Calculated properties

Ni2NbO5 [P2] by r²SCAN+U => volume 10.8 Å³ per atom
MgF2 [Cmcm] by r²SCAN => volume 12.8 Å³ per atom [experiment: MgF2 (P42/mnm): volume 10.73 Å³/atom (diffraction)]
Ge3Se4 [Pm] by r²SCAN+rVV10 => volume 25.5 Å³ per atom
TiGe [Pnma], spin-restricted by r²SCAN => volume 15.9 Å³ per atom
Ga2MoSe6 [P1] by r²SCAN+rVV10 => volume 24.4 Å³ per atom
Th5Ir2H8O6 [I4/mmm] by r²SCAN+rVV10 => volume 11.6 Å³ per atom
SrSnAs2 [I-42d] by r²SCAN+rVV10 => volume 29.6 Å³ per atom
RhSiSe3Cl [P21/m] by r²SCAN+rVV10 => volume 30.4 Å³ per atom
NiVTeS3 [P4mm] by r²SCAN+rVV10 => volume 18.1 Å³ per atom
CaMn2Si2 [I4/mmm] by r²SCAN => volume 17.6 Å³ per atom
La3ZrS5 [C2/m], no spin by r²SCAN+rVV10 => volume 23.6 Å³ per atom
Hf3In2Ga [Cmmm] by r²SCAN => volume 20.3 Å³ per atom